Simulation summary

Task: estimate the PET-OMAD-S (machine-learned potential) result for RuTeTi in F-43m (+4.5% biaxial strain in the (111) plane).
Answer: volume per atom 19.5 Å³ per atom

Q: What does MACE-MPA-0 (machine-learned potential) give for FeMnNi5Pd in P4/mmm (remark: without LO-TO splitting)?
A: The highest-frequency Γ mode without LO–TO splitting is 258 cm-1.

Q: What does DFT (PBEsol) give for FeB-type titanium monosilicide in Pnma (+1% biaxial strain in the (001) plane)?
A: The lattice parameter a is 6.519 Å, the b-axis length is 3.658 Å, the lattice parameter c is 4.939 Å, the D_calc is 4.284 g/cm3, the mean nearest-neighbour distance is 2.474 Å and the minimum first-shell coordination distance d_min of Si is 2.404 Å.
As measured, TiSi (Pnma) has a = 6.55, b = 3.64, c = 4.99 Å (published cell of synthetic TiSi, on the paper's own axes). As measured, unstrained TiSi (Pnma) has a density of 4.21 g/cm³ (X-ray).

Q: What does r2SCAN meta-GGA give for lanthanum aluminate in P3m1?
A: The enthalpy of formation is -2.97 eV atom⁻¹.
As measured, LaAlO3 (perovskite, R-3c) has a formation enthalpy of -1801.6 kJ/mol (298 K).

Q: What does PET-OMAD-S (machine-learned potential) give for a 2D slab of Hf3Se8V (-1.6% biaxial strain in its plane)?
A: The strain energy Es is 4.307 meV/atom and the average in-plane stress σ2D (+ tensile, − compressive) is -1.180 N/m.

Task: estimate the DFT (PBEsol) result for aluminum niobate in P-42_1m.
Answer: volume per atom 10.5 Å³ per atom

Q: What does DFT (PBE) give for MgBiSbSe4 in C2/m?
A: The minimum first-shell coordination distance d_min of Se is 2.640 Å and the longest Se bond length in the first coordination shell is 3.161 Å.

Q: What does rSCAN give for layered lithium cobalt oxide?
A: The calculated direct band gap is 1.860 eV.